Simulation summary

At the r²SCAN+U level, Cr2O3 in P6322 shows a G of 121 GPa and an elastic modulus (E) of 309 GPa. As measured, Cr2O3 (R-3c) has a shear modulus of 129 GPa and a Young's modulus of 283 GPa (bulk oxide). At the r2SCAN level, tetragonal InMo3N5 in P4/mmm shows a cell volume per atom of 12.9 Å³ per atom. According to r2SCAN, K6Ag6BrF23 in Cm has a ΔH_f of -1.88 eV atom⁻¹. At the r²SCAN+D4 level, Bi2AsS2 in C2/m shows a ΔH_f of -0.30 eV atom⁻¹. At the r²SCAN+rVV10 level, monoclinic CrS2 in C2/m shows a ρ of 3.64 g/cm3 and a cohesive energy per atom of 4.16 eV atom⁻¹. According to r2SCAN, monoclinic CuP2O6 in C2/c has a cell volume per atom of 12.0 Å³ per atom. Measurements on it find a volume of 11.86 Å³/atom (diffraction). According to r2SCAN, antifluorite K2O in Fm-3m has a G of 15 GPa and an elastic modulus (E) of 39 GPa. According to r2SCAN, the cubic MoAl12(2 1 1) surface in Im-3 has a surface formation energy of 1.29 J/m^2. At the r²SCAN+U+rVV10 level, V2O5 in Pnma shows a net spin moment of 0.00 Bohr magnetons per atom. At the r2SCAN level, monoclinic BaSnNbN3 in P2_1/c shows a ρ of 5.69 g/cm3, a signed distance to the hull of all other phases (positive above) of 35 meV atom⁻¹ and a cohesive energy per atom of 5.20 eV atom⁻¹. According to r2SCAN, rhombohedral Al3TiO6 in R32 has a maximum local magnetic moment of 0.36 μB, a magnetization of 0.00 T and an energetic preference for ferromagnetism over the lowest-lying alternative ordering of -5 meV per magnetic atom. At the r2SCAN level, rock-salt CdO shows a G of 53 GPa and an elastic modulus (E) of 143 GPa. At the r2SCAN level, orthorhombic TcNi2B2 in Pmmm shows a ΔH_f of -0.30 eV atom⁻¹. According to r2SCAN, monoclinic LuNbO3 in P2_1 has a calculated electronic band gap of 1.63 eV. At the r²SCAN+U level, monoclinic CoAlO3 in C2/m (spin-paired calculation) shows a ΔH_f of -2.20 eV atom⁻¹. At the PBEsol level, Ti6AlSb in Pm-3 shows a compression modulus of 124 GPa. At the r²SCAN+rVV10 level, triclinic MoSe4 in P-1 shows a calculated electronic band gap of 1.22 eV. At the r2SCAN level, trigonal CuAgC in P3 shows a net spin moment of 0.00 Bohr magnetons per atom. According to HSE06, tetragonal In2TeSe2 in I4_1md has a calculated minimum direct energy gap of 2.20 eV. At the r²SCAN+rVV10 level, ZnTe shows a compression modulus of 52 GPa. Experiment gives it a bulk modulus of 51 GPa (cubic ZnS type, mean cation polyhedral modulus, equals crystal's by symmetry). At the r²SCAN+rVV10 level, hexagonal Ti2As in P6_3/mmc shows a maximum local magnetic moment of 0.49 μB, a magnetization of 0.00 T, a magnitude of the spin polarisation P at the Fermi energy of 0.00 % and an energetic preference for ferromagnetism over the lowest-lying alternative ordering of -14.7 meV per magnetic atom. According to r²SCANh, orthorhombic CsFeMoO5 in Pnma has a calculated minimum direct energy gap of 3.71 eV, a ρ of 3.59 g/cm3 and a signed distance to the hull of all other phases (positive above) of 36 meV atom⁻¹. At the DD-r²SCANH with spin-orbit coupling level, triclinic Cs4Cu3AuTe14Se2 in P1 shows a calculated electronic band gap of 1.10 eV. At the r²SCAN+rVV10 level, FrNdMgPo3 in Cmcm (remark: 4f moments left out) shows a net spin moment of 0.00 Bohr magnetons per atom.